Simulation summary

Calculations on Ni₂AgZn in Fm-3m, #225 (under 16 GPa pressure) with optB88-vdW yield a near-Fermi-level density of states (DOS, window half-width ≈ 0.2 eV) of 0.324 states/eV per atom.
With LAK, we obtain for Nb₂TiAu₂ in I4/mmm, #139 (using the Nb₂VAu₂ cell parameters) a near-Fermi-level density of states (DOS, window half-width ≈ 0.2 eV) of 0.899 states/eV per atom.
With r²SCAN+SOC, we obtain for V6PtAl in Pm-3 a near-Fermi-level density of states (DOS, window half-width ≈ 0.2 eV) of 1.115 states/eV per atom.
Calculations on ZrPd₃Au₂ in Cmmm, #65 (+1% (001) biaxial strain) with r2SCAN yield a near-Fermi-level density of states (DOS, window half-width ≈ 0.2 eV) of 0.323 states/eV per atom, a strain energy of 1.966 meV per atom and an avg. in-plane stress (+ = tension) of 1.885 GPa.
Calculations on Mg₃Au₂Cu in Cmmm, #65 (using the Mg₃Ir₂Cu cell parameters) with PBEsol yield a near-Fermi-level density of states (DOS, window half-width ≈ 0.2 eV) of 0.261 states/eV per atom.
Calculations on CoNiCuAl₂ in P3m1, #156 with LDA yield a near-Fermi-level density of states (DOS, window half-width ≈ 0.2 eV) of 0.544 states/eV per atom.
With r2SCAN, we obtain for Pd₈Te in I4/mmm, #139 (under uniaxial strain of -1% in the [001] direction) a near-Fermi-level density of states (DOS, window half-width ≈ 0.2 eV) of 0.974 states/eV per atom, a strain energy of 0.291 meV per atom and a σ (uniaxial, tension positive) of -0.587 GPa.
With WC, we obtain for Pd₄CuAl₃ in P4/mmm, #123 a near-Fermi-level density of states (DOS, window half-width ≈ 0.2 eV) of 0.358 states/eV per atom.
With r2SCAN, we obtain for Ni2CuIn in I-4m2 a near-Fermi-level density of states (DOS, window half-width ≈ 0.2 eV) of 0.555 states/eV per atom, a mean magnitude of the group velocity on the Fermi surface of 5.109 10⁵ m/s, an orientationally averaged unscreened plasma frequency of 5.654 eV, a basal-plane Drude plasma energy ħω_p of 5.206 eV, an intraband plasma energy for polarisation parallel to the c axis of 6.458 eV and a directionally averaged resistivity–mean free path product of 8.618 10⁻¹⁶ Ω m².
Calculations on Ca₃Ag₂Al in P4/mmm, #123 with r2SCAN yield a near-Fermi-level density of states (DOS, window half-width ≈ 0.2 eV) of 0.621 states/eV per atom, an orientationally averaged unscreened plasma frequency of 5.319 eV, a basal-plane Drude plasma energy ħω_p of 5.685 eV, an intraband plasma energy for polarisation parallel to the c axis of 4.497 eV, a directionally averaged resistivity–mean free path product of 13.39 10⁻¹⁶ Ω m² and a (ρλ)_ab of 11.64 10⁻¹⁶ Ω m².
Calculations on TaHfMo₂P₄ in Pmm2, #25 with WC yield a near-Fermi-level density of states (DOS, window half-width ≈ 0.2 eV) of 0.360 states/eV per atom.
Calculations on TiTaIr₂ in Pm, #6 with WC yield a near-Fermi-level density of states (DOS, window half-width ≈ 0.2 eV) of 0.698 states/eV per atom and a mean magnitude of the group velocity on the Fermi surface of 3.498 10⁵ m/s.
With AM05, we obtain for Sc₂MnCo₂Sn in P-3m1, #164 a near-Fermi-level density of states (DOS, window half-width ≈ 0.2 eV) of 0.797 states/eV per atom, a DOS spin polarization near EF of -19.48 % and a largest local spin magnetic moment μ_spin of 3.170 μ_B.
With r²SCAN+SOC, we obtain for AgCu₂Ti in I-4m2, #119 a near-Fermi-level density of states (DOS, window half-width ≈ 0.2 eV) of 0.787 states/eV per atom and a mean magnitude of the group velocity on the Fermi surface of 2.951 10⁵ m/s.
With rev-vdW-DF2, we obtain for B2 VRu in Pm-3m (+3% biaxial strain in the (110) plane, other dimensions held) a near-Fermi-level density of states (DOS, window half-width ≈ 0.2 eV) of 1.897 states/eV per atom, a mean magnitude of the group velocity on the Fermi surface of 2.637 10⁵ m/s, a strain energy of 39.72 meV per atom and an avg. in-plane stress (+ = tension) of 14.96 GPa.
With WC, we obtain for MgZr₂Rh in P4mm, #99 a near-Fermi-level density of states (DOS, window half-width ≈ 0.2 eV) of 0.522 states/eV per atom and a mean magnitude of the group velocity on the Fermi surface of 3.876 10⁵ m/s.
Calculations on RuNi7 in Fm-3m with HSE06 yield a near-Fermi-level density of states (DOS, window half-width ≈ 0.2 eV) of 0.428 states/eV per atom, a DOS spin polarization near EF of -60.49 % and a largest local spin magnetic moment μ_spin of 2.021 μ_B.
With r²SCAN+SOC, we obtain for TiMoS₄ in R3m, #160 (under uniaxial strain of -0.8% in the [1-100] direction) a near-Fermi-level density of states (DOS, window half-width ≈ 0.2 eV) of 0.272 states/eV per atom.
With HSE06, we obtain for Heusler MnCo₂Ge (under 5 GPa pressure) a near-Fermi-level density of states (DOS, window half-width ≈ 0.2 eV) of 0.346 states/eV per atom, a DOS spin polarization near EF of -3.25 % and a largest local spin magnetic moment μ_spin of 3.585 μ_B. In experiments on MnCo2Ge (Fm-3m) at ambient pressure, the ordered moment is 3.25 μB (for Mn, XMCD).
Calculations on SrAg2PbS4 in I-42m (+0.75% uniaxial strain along [100]) with HSE06 yield a near-Fermi-level density of states (DOS, window half-width ≈ 0.2 eV) of 0.499 states/eV per atom, a strain energy of 0.339 meV per atom and a σ (uniaxial, tension positive) of 0.596 GPa.
Calculations on Ir₂Cd₃ in P-3m1, #164 (using the Ir₂In₃ cell parameters) with LAK yield a near-Fermi-level density of states (DOS, window half-width ≈ 0.2 eV) of 0.670 states/eV per atom.
With r²SCAN+D3(BJ)-ATM, we obtain for AuInSn₂ in P4mm, #99 a near-Fermi-level density of states (DOS, window half-width ≈ 0.2 eV) of 0.401 states/eV per atom.
Calculations on LiPdP in F-43m with WC yield a near-Fermi-level density of states (DOS, window half-width ≈ 0.2 eV) of 0.527 states/eV per atom and a mean magnitude of the group velocity on the Fermi surface of 7.150 10⁵ m/s.
With HISS, we obtain for ZrNiCuSi₂ in I-4m2, #119 (+2.4% strain along [100], no Poisson relaxation) a near-Fermi-level density of states (DOS, window half-width ≈ 0.2 eV) of 0.188 states/eV per atom, a strain energy of 6.695 meV per atom and a σ (uniaxial, tension positive) of 6.505 GPa.
With rVV10, we obtain for Ni₂Te in Cmcm, #63 ((010) biaxial strain, ε∥ = +1.5%, ε⊥ = 0) a near-Fermi-level density of states (DOS, window half-width ≈ 0.2 eV) of 1.263 states/eV per atom, a strain energy of 3.044 meV per atom and an avg. in-plane stress (+ = tension) of 1.561 GPa.
Calculations on Ta₃Ir in Pm-3n, #223 with HISS+SOC yield a near-Fermi-level density of states (DOS, window half-width ≈ 0.2 eV) of 0.192 states/eV per atom.
With optPBE-vdW, we obtain for CoNi₂Cu in P4/mmm, #123 (using the CoPt₂Cu cell parameters) a near-Fermi-level density of states (DOS, window half-width ≈ 0.2 eV) of 1.144 states/eV per atom, a mean magnitude of the group velocity on the Fermi surface of 2.634 10⁵ m/s, a DOS spin polarization near EF of -68.60 % and a largest local spin magnetic moment μ_spin of 1.883 μ_B.
With r²SCAN+rVV10, we obtain for Fe₆SnGe in P4/mmm, #123 a near-Fermi-level density of states (DOS, window half-width ≈ 0.2 eV) of 0.392 states/eV per atom, a DOS spin polarization near EF of -7.31 % and a largest local spin magnetic moment μ_spin of 2.770 μ_B.
With LAK, we obtain for TiAgZn in P-6m2, #187 (using the HfAgZn cell parameters) a near-Fermi-level density of states (DOS, window half-width ≈ 0.2 eV) of 1.021 states/eV per atom and a mean magnitude of the group velocity on the Fermi surface of 2.832 10⁵ m/s.
With r2SCAN, we obtain for MoAs₂ in C2/m, #12 (under 10 GPa pressure) a near-Fermi-level density of states (DOS, window half-width ≈ 0.2 eV) of 0.280 states/eV per atom, a Voigt–Reuss–Hill shear modulus of 111.7 GPa, a Young's modulus (Voigt–Reuss–Hill average) of 281.6 GPa, a Hill-averaged Poisson ratio of 0.261, a longitudinal sound velocity vl (polycrystalline) of 6.373 km/s and a shear sound speed (polycrystalline) of 3.625 km/s.
With rVV10, we obtain for Zr2SnAsTe2 in P-4m2 a near-Fermi-level density of states (DOS, window half-width ≈ 0.2 eV) of 0.413 states/eV per atom, a Voigt–Reuss–Hill shear modulus of 36.46 GPa, a Young's modulus (Voigt–Reuss–Hill average) of 95.01 GPa, an elastic tensor component C11 of 111.3 GPa, an elastic tensor component C12 of 73.65 GPa and an elastic tensor component C13 of 58.73 GPa.
With PBEsol, we obtain for Ta₂S₅ in Cmmm, #65 a near-Fermi-level density of states (DOS, window half-width ≈ 0.2 eV) of 0.531 states/eV per atom, a Voigt–Reuss–Hill shear modulus of 37.13 GPa, a Young's modulus (Voigt–Reuss–Hill average) of 96.67 GPa, a Hill-averaged Poisson ratio of 0.302, a longitudinal sound velocity vl (polycrystalline) of 5.014 km/s and a shear sound speed (polycrystalline) of 2.672 km/s.